{"formula": "W3Ta2Nb3", "sg": "Immm, orthorhombic", "xc": "r2SCAN+SOC", "atomic volume [A^3/atom]": 17.1}
{"formula": "Sn8Bi2AsP3", "sg": "Pm", "xc": "HSEsol+SOC", "near-Fermi-level density of states (DOS, window half-width ≈ 0.4 eV) [states/eV per atom]": 0.309}
{"formula": "RhCs4O4", "sg": "C2/m, monoclinic", "xc": "MACE-MPA-0 (machine-learned potential)", "Voigt–Reuss–Hill shear modulus [GPa]": 5.74, "aggregate Young's modulus Y (VRH) [GPa]": 15.58, "polycrystalline Poisson's ratio ν (Hill average)": 0.357, "longitudinal acoustic velocity (polycrystalline average) [km s⁻¹]": 2.276, "polycrystalline shear wave velocity [km s⁻¹]": 1.074, "Debye temperature derived from elastic moduli [K]": 121.6}
{"formula": "Ti3Ta5", "sg": "Im-3m, cubic", "xc": "optB86b-vdW", "atomic volume [A^3/atom]": 17.4}
{"formula": "4H-Ge", "case": "sheared by +1.5% between the [0001] and [11-20] axes", "xc": "r²SCAN", "remark": "without LO-TO splitting", "top zone-centre optical mode [cm-1]": 297, "lab value": "unstrained Ge (Fd-3m): highest zone-centre phonon 301 cm⁻¹ (Raman spectroscopy)"}
{"formula": "TiN", "sg": "P-6m2, hexagonal", "case": "lattice parameters set to MoN values", "xc": "GGA-PBEsol", "second-order elastic constant C12 [GPa]": 154.8, "second-order elastic constant C13 [GPa]": 32.40, "second-order elastic constant C33 [GPa]": 617.8, "second-order elastic constant C44 [GPa]": 95.84, "largest local spin magnetic moment μ_spin [μ_B]": 0.466, "polycrystalline Poisson's ratio ν (Hill average)": 0.227, "lab value": "unstrained TiN (Fm-3m): Poisson's ratio 0.222 (ceramic, hot isostatically pressed at 180 MPa, about 99.3% dense, vibrating discs)"}
{"formula": "Hf2Si5C4Ge3", "sg": "R3m, rhombohedral", "case": "under 1 GPa", "xc": "r²SCAN", "calculated E_g [eV]": 0.00}
{"formula": "AlGa3P2SbAs", "sg": "P1, triclinic", "xc": "optB88-vdW", "calculated E_g [eV]": 0.30}
{"formula": "Ag8Ni", "sg": "I4/mmm, tetragonal", "case": "sheared by +4.5% between the [001] and [100] axes", "xc": "WC", "calculated E_g [eV]": 0.00}
{"formula": "Sn4S3SeTe4", "sg": "P3m1, trigonal", "xc": "r2SCAN+rVV10", "ρ [g cm⁻³]": 6.016, "average nearest-neighbor distance [Å]": 2.878, "lattice parameter a [Å]": 3.925, "lattice parameter c [Å]": 24.01, "mean Sn-site bond distance (CN = 6) [Å]": 2.901}
{"formula": "NiW7", "sg": "I4/mmm, tetragonal", "xc": "MACE-MPA-0 (machine-learned potential)", "second-order elastic constant C44 [GPa]": 104.1, "polycrystalline Poisson's ratio ν (Hill average)": 0.356, "longitudinal acoustic velocity (polycrystalline average) [km s⁻¹]": 4.821, "polycrystalline shear wave velocity [km s⁻¹]": 2.276, "Debye temperature derived from elastic moduli [K]": 305.8}
{"formula": "CrNb2TiN4", "sg": "R3m, rhombohedral", "xc": "r²SCAN", "near-Fermi-level density of states (DOS, window half-width ≈ 0.2 eV) [states/eV per atom]": 0.418, "spin polarization near the Fermi level [%]": 0.86, "largest local spin magnetic moment μ_spin [μ_B]": 2.504}
{"formula": "SnMo2S6", "sg": "P3m1, trigonal", "xc": "r2SCAN+D3(BJ)", "lattice parameter a [Å]": 3.309, "lattice parameter c [Å]": 18.31, "ρ [g cm⁻³]": 4.809, "average nearest-neighbor distance [Å]": 2.462}
{"formula": "cubic perovskite NbBaO3", "case": "+1% isotropic strain within the (111) plane", "xc": "PET-MAD-S 1.6 (machine-learned potential)", "strain energy per atom [meV/atom]": 2.493, "mean in-plane normal stress in the tension-positive convention [GPa]": 2.876}
{"formula": "InFe5Mn2", "sg": "I4/mmm, tetragonal", "case": "lattice parameters set to Mn2Fe5Al values", "xc": "GGA-PBEsol", "remark": "doubtful", "spin polarization near the Fermi level [%]": 39.64}
{"formula": "h-RuZrAs", "xc": "GGA-PBEsol", "near-Fermi-level density of states (DOS, window half-width ≈ 0.2 eV) [states/eV per atom]": 0.646}
{"formula": "In2Zr5C3", "sg": "R-3m, rhombohedral", "xc": "GGA-PBEsol", "near-Fermi-level density of states (DOS, window half-width ≈ 0.2 eV) [states/eV per atom]": 0.267}
{"formula": "CoIr4Ta3", "sg": "P4/mmm, tetragonal", "case": "lattice parameters set to Ta3Ir4Al values", "xc": "SOGGA", "net magnetization [μB per atom]": 0.31}
{"formula": "Sn4ZnMn3La2", "sg": "P-4m2, tetragonal", "xc": "WC", "remark": "not the ground state", "net magnetization [μB per atom]": 1.04}
{"formula": "Tl2CuAuI6", "sg": "I4/mmm", "xc": "TASK", "hole eff. mass (directional harmonic avg.) [m0]": 0.277}
{"formula": "CoPtMnGe", "sg": "F-43m, cubic", "xc": "r²SCAN", "atomic volume [A^3/atom]": 13.7}
{"formula": "NiPd5Ge4", "sg": "Pm, monoclinic", "case": "under uniaxial strain of +0.75% in the [100] direction", "xc": "HSE12s", "near-Fermi-level density of states (DOS, window half-width ≈ 0.2 eV) [states/eV per atom]": 0.149, "strain energy per atom [meV/atom]": 0.300, "applied uniaxial stress (σ > 0 for tension) [GPa]": 0.843}
{"formula": "Pd6Fe5Ge", "sg": "Immm, orthorhombic", "xc": "GGA-PBEsol", "enthalpy of formation [eV/atom]": -0.11}
{"formula": "Zn2PN3", "sg": "Cmc21", "case": "+2.4% uniaxial strain along [100], other dimensions held", "xc": "PET-OMAD-S (machine-learned potential)", "strain energy per atom [meV/atom]": 5.815, "applied uniaxial stress (σ > 0 for tension) [GPa]": 7.279}
{"formula": "RuZn7", "sg": "Fm-3m", "case": "+2% uniaxial strain along [001]", "xc": "GGA-PBEsol", "remark": "doubtful", "strain energy per atom [meV/atom]": 2.017}
{"formula": "WB2", "sg": "R-3m, rhombohedral", "xc": "PET-OMat-S (machine-learned potential)", "enthalpy of formation [eV/atom]": -0.32}
{"formula": "SiGe5N8", "sg": "Pm, monoclinic", "case": "sheared by +1.8% between the [001] and [010] axes", "xc": "mBJ", "electron effective mass [m0]": 0.33}
{"formula": "AgS2TaO7", "sg": "Cmcm, orthorhombic", "case": "+1.6% isotropic strain within the (100) plane", "xc": "optB88-vdW", "calculated E_g [eV]": 2.28}
{"formula": "RhFeLa2Ge4", "sg": "Amm2, orthorhombic", "xc": "MACE-MPA-0 (machine-learned potential)", "lowest optical phonon frequency at Γ (imaginary shown as negative) [cm-1]": 40.41}
{"formula": "SnCdK2I6", "sg": "R3, rhombohedral", "case": "+1% isotropic strain within the (0001) plane", "xc": "HSE", "calculated E_g [eV]": 1.89}
{"formula": "Sn5Ge4Si7", "sg": "Pm, monoclinic", "xc": "r²SCAN", "calculated E_g [eV]": 0.00}
{"formula": "NiPdPtFe", "sg": "I-4m2, tetragonal", "xc": "EAM (force field)", "lowest optical phonon frequency at Γ (imaginary shown as negative) [cm-1]": 111.4}